Computed values

Na2ZrF6 (No. 162)
functional: r2SCAN+D3(BJ)
remark: doubtful
conduction-band effective mass: 6.12 m₀

GeSi11C2 (No. 160)
functional: HSE06
ΔEf: 0.28 eV atom⁻¹

Mg2SiO4 (I-42d)
functional: LDA
calculated VBM–CBM gap: 4.44 eV
experiment: Mg2SiO4 (forsterite, Pnma): band gap = 8.8 eV

Sc3CoAl3SiGe (P-6)
functional: TM
mean density of states in a window of roughly ±0.4 eV centred on EF: 0.344 states/eV per atom
enthalpy of mixing ΔH_mix from the P-62m end members Sc3CoAl3Ge2 and Sc3CoAl3Si2: -0.154 meV/atom

Zr4CN (Cmmm), +2% biaxial strain in the (010) plane
functional: PET-OMAD-S (machine-learned potential)
remark: without LO-TO splitting
highest Γ-point phonon frequency: 594 1/cm

Al2O3 (P63/mmc)
functional: PBEsol
calculated VBM–CBM gap: 4.25 eV
experiment: Al2O3 (R-3c): band gap = 8.8 eV

GaSF (No. 160)
functional: BLYP+D3(BJ)
mean atomic volume: 19.2 Å³/atom

Ti3InC (No. 65)
functional: r2SCAN
λep: 0.316
electronic mean free path ℓ at 300 K: 4.307 nm

Sc3ZrCu2 (No. 123), +2.4% biaxial strain in the (001) plane, other dimensions held
functional: r2SCAN
calculated VBM–CBM gap: 0.00 eV

TiNbGe2As2 (No. 99)
functional: HSE06
bulk modulus B0: 143 GPa

Ti2AuZn (No. 139)
functional: PBEsol
second-order elastic constant C13: 123.4 GPa
second-order elastic constant C33: 217.8 GPa
second-order elastic constant C44: 97.08 GPa
Drude plasma energy ħω_p averaged over directions: 5.712 eV
unscreened plasma energy in the basal plane: 6.224 eV
Drude plasma frequency for light polarized along c: 4.516 eV

Zr2Pt2AlSb (No. 122)
functional: PBEsol
isotropic shear modulus μ (Hill approximation): 65.38 GPa
isotropic Young's modulus in the Voigt–Reuss–Hill (VRH) scheme: 170.7 GPa
second-order elastic constant C11: 221.8 GPa
second-order elastic constant C12: 110.4 GPa
second-order elastic constant C13: 108.6 GPa

Au3Cu5 (Cmmm), -2.4% biaxial strain in the (001) plane
functional: r2SCAN
remark: without LO-TO splitting
highest Γ-point phonon frequency: 219 1/cm

Nb2Cr3Mo (R-3m), +1% biaxial strain in the (0001) plane, other dimensions held
functional: HSE06
min. optical phonon freq. at Γ (imag. as negative): 159.1 1/cm

Ca3AgIn2 (P4/mmm)
functional: MACE-MPA-0 (machine-learned potential)
isotropic shear modulus μ (Hill approximation): 18.36 GPa
isotropic Young's modulus in the Voigt–Reuss–Hill (VRH) scheme: 46.02 GPa
second-order elastic constant C11: 49.47 GPa
second-order elastic constant C12: 18.13 GPa
second-order elastic constant C13: 26.18 GPa
second-order elastic constant C33: 39.94 GPa

Be3ZnSe4 (No. 215)
functional: DD-RSH-CAM
calculated VBM–CBM gap: 4.03 eV